Computed values

rhombohedral TiPt (R-3m) | SevenNet-l3i5 (machine-learned potential) | V/N: 16 Å^3/atom; vs expt.: TiPt (Pm-3m): volume 16.26 Å³/atom (diffraction)
LaCoIr (Imma), at 20 GPa | BLYP | V/N: 17 Å^3/atom
anatase TiO2 (I41/amd) | MACE-MPA-0 (machine-learned potential) | V/N: 12 Å^3/atom; vs expt.: volume 11.35 Å³/atom (298 K, diffraction)
orthorhombic Nb3VCr2Co2 (Fmm2) | r2SCAN+rVV10 | V/N: 14 Å^3/atom
alpha-NbPd3, external pressure of 2 GPa | r²SCAN | V/N: 15 Å^3/atom; vs expt.: NbPd3 (I4/mmm) at ambient pressure: volume 15.01 Å³/atom (diffraction)
orthorhombic Zr4CN3 (Cmmm) | PET-MAD-S 1.6 (machine-learned potential) | V/N: 12 Å^3/atom
monoclinic Au7In2Ga2 (C2/m) | HSE06 | V/N: 20 Å^3/atom
hexagonal PdSi (P63/mmc), external pressure of 3 GPa | PET-MAD-S 1.6 (machine-learned potential) | V/N: 15 Å^3/atom; vs expt.: PdSi (Pnma) at ambient pressure: volume 14.51 Å³/atom (diffraction)
C2H7N3O2 (P-1), at 2 GPa | r2SCAN+D3(BJ) | V/N: 7 Å^3/atom; vs expt.: C2H7N3O2 (P-1) at ambient pressure: volume 7.98 Å³/atom (293 K, diffraction)
monoclinic YAgCd (C2/m) | r²SCAN (remark: doubtful: it relaxed to a cell whose proportions differ from the given one's by over 8%) | V/N: 23 Å^3/atom
tetragonal SrCrPO2 (P4/mmm), external pressure of 4 GPa | PET-OMat-S (machine-learned potential) | V/N: 15 Å^3/atom
triclinic Bi2Sb4Se9 (P-1) | r2SCAN+D3(BJ) | V/N: 28 Å^3/atom
MnFe8Pt2Pd (Amm2) | PBEsol (remark: not the ground state) | V/N: 13 Å^3/atom
monoclinic Ta2V4FeIr (Pm), +1% axial strain in the [010] direction | PET-OMat-S (machine-learned potential) | V/N: 15 Å^3/atom
monoclinic TiMo3N4 (P2/m), (001) plane strained biaxially by +1.5% | PBEsol | V/N: 10 Å^3/atom
alpha-NiMoO4, (001) plane strained biaxially by +0.8% | r²SCAN | V/N: 12 Å^3/atom
tetragonal LaRhNiSnSb (P4/nmm), (100) plane strained biaxially by -1% | r²SCAN | V/N: 20 Å^3/atom
VAu4 (C2/m), +2% biaxial strain in the (100) plane | PBEsol | V/N: 17 Å^3/atom
HfCrRuAl (F-43m), +0.8% biaxial strain in the (111) plane | r²SCAN | V/N: 16 Å^3/atom
monoclinic Hf2ZrO (Cc), (001) plane strained biaxially by +0.5% | r2SCAN+D3(BJ) | V/N: 17 Å^3/atom
Ca3SnF2 (Cmcm), at 0.5 GPa | HSE06 | V/N: 23 Å^3/atom
tetragonal ordered Al0.8Ga0.2N (I-4m2) | PET-OMAD-S+D3(BJ) (machine-learned potential) | V/N: 10 Å^3/atom
Fe2IrZn (Cmmm), spins parallel | PBEsol | V/N: 12 Å^3/atom
monoclinic Y4PSe2Te (P2/m) | r²SCAN | V/N: 25 Å^3/atom
monoclinic HgSb2SeSCl2 (Cm), (100) plane strained biaxially by +1% | r²SCAN | V/N: 29 Å^3/atom
orthorhombic W4Ru3Al (Pmmm) | MACE-MPA-0 (machine-learned potential) | V/N: 15 Å^3/atom
tetragonal CaCoRuSiGe (P4mm) | r²SCAN | V/N: 16 Å^3/atom
tetragonal SrCuF4 (I41/a) | PBEsol | V/N: 14 Å^3/atom; vs expt.: SrCuF4 (I4/mcm): volume 14.16 Å³/atom (diffraction)
orthorhombic BaCaMg4Bi4 (Cmme) | r2SCAN+D3(BJ) | V/N: 30 Å^3/atom
ScNbRuIn (P4mm) | BEEF-vdW | V/N: 19 Å^3/atom
Mn4ZnGaN2 (P-6m2) | r2SCAN+rVV10 | V/N: 11 Å^3/atom
SrLaAsSe (P2/m) | HSE06 | V/N: 30 Å^3/atom